{"compound": "NdPt₂O₄", "space_group": "I4₁/a, tetragonal", "method": "r2SCAN+rVV10, from the Fermi surface", "directionally averaged Drude plasma energy [eV]": 3.00}
{"compound": "Sc5Al3", "space_group": "P63/mcm", "method": "r2SCAN, from the Fermi surface", "directionally averaged Drude plasma energy [eV]": 1.98}
{"compound": "beta-Mn-type Mo₃Al₂C", "method": "r2SCAN, from the Fermi surface", "directionally averaged Drude plasma energy [eV]": 2.16}
{"compound": "Pt₅Bi₈I₃", "space_group": "C2/m, monoclinic", "method": "r2SCAN+rVV10, from the Fermi surface", "directionally averaged Drude plasma energy [eV]": 2.21}
{"compound": "Cs₆AgPb₈", "space_group": "R3̄, rhombohedral", "method": "r2SCAN+rVV10, from the Fermi surface", "directionally averaged Drude plasma energy [eV]": 1.42}
{"compound": "hexagonal CuS", "method": "r2SCAN+rVV10, from the Fermi surface", "directionally averaged Drude plasma energy [eV]": 3.47, "experiment": "CuS (P63/mmc): plasma energy 4.02 eV (nanostructure, Drude fit)"}
{"compound": "SrLaNb₂O₆", "space_group": "Fm3̄m, cubic", "method": "r2SCAN, from the Fermi surface", "directionally averaged Drude plasma energy [eV]": 4.03}
{"compound": "Nb₄PdSn₂Si", "space_group": "I4/mcm, tetragonal", "method": "r2SCAN, from the Fermi surface", "directionally averaged Drude plasma energy [eV]": 1.91}
{"compound": "Cu3Sb", "space_group": "Fm-3m", "method": "r2SCAN, from the Fermi surface", "directionally averaged Drude plasma energy [eV]": 4.81}
{"compound": "RaHf₄S₈", "space_group": "R3m, rhombohedral", "method": "r2SCAN, from the Fermi surface", "directionally averaged Drude plasma energy [eV]": 2.89}
{"compound": "ScIr₂B₂", "space_group": "P3₁, trigonal", "method": "r2SCAN, from the Fermi surface", "directionally averaged Drude plasma energy [eV]": 1.87}
{"compound": "CsGa₇", "space_group": "R3̄m, rhombohedral", "method": "r2SCAN+rVV10, from the Fermi surface", "directionally averaged Drude plasma energy [eV]": 2.52}
{"compound": "YAg2", "space_group": "I4/mmm", "method": "r2SCAN+rVV10, from the Fermi surface", "directionally averaged Drude plasma energy [eV]": 4.63}
{"compound": "Sc₂HfSe₄", "space_group": "Cmmm, orthorhombic", "method": "r2SCAN+rVV10, from the Fermi surface", "directionally averaged Drude plasma energy [eV]": 3.95}
{"compound": "Ti₂Mo₂AlC₃", "space_group": "P6₃/mmc, hexagonal", "method": "r2SCAN, from the Fermi surface", "directionally averaged Drude plasma energy [eV]": 2.76}
{"compound": "AgMo₆Se₂S₆", "space_group": "R3̄, rhombohedral", "method": "r2SCAN, from the Fermi surface", "directionally averaged Drude plasma energy [eV]": 1.74}
{"compound": "Sc2RuIn", "space_group": "P4/mmm", "method": "r2SCAN, from the Fermi surface", "directionally averaged Drude plasma energy [eV]": 4.33}
{"compound": "Y₃IrBr₃", "space_group": "P2₁/m, monoclinic", "method": "r2SCAN+rVV10, from the Fermi surface", "directionally averaged Drude plasma energy [eV]": 1.47}
{"compound": "PdPtAs4", "space_group": "P21/c", "method": "r2SCAN+rVV10, from the Fermi surface", "directionally averaged Drude plasma energy [eV]": 0.93}
{"compound": "Ta₂BSe₂", "space_group": "P3̄m1, trigonal", "method": "r2SCAN, from the Fermi surface", "directionally averaged Drude plasma energy [eV]": 3.86}
{"compound": "Y3P", "space_group": "Pnma", "method": "r2SCAN, from the Fermi surface", "directionally averaged Drude plasma energy [eV]": 1.16}
{"compound": "RhSn", "space_group": "P2₁/c, monoclinic", "method": "r2SCAN, from the Fermi surface", "directionally averaged Drude plasma energy [eV]": 2.03}
{"compound": "Sc₆IrTe₂", "space_group": "P6̄2m, hexagonal", "method": "r2SCAN, from the Fermi surface", "directionally averaged Drude plasma energy [eV]": 1.82}
{"compound": "LiMnCuGe₂", "space_group": "P4/nmm, tetragonal", "method": "r2SCAN, from the Fermi surface", "directionally averaged Drude plasma energy [eV]": 2.87}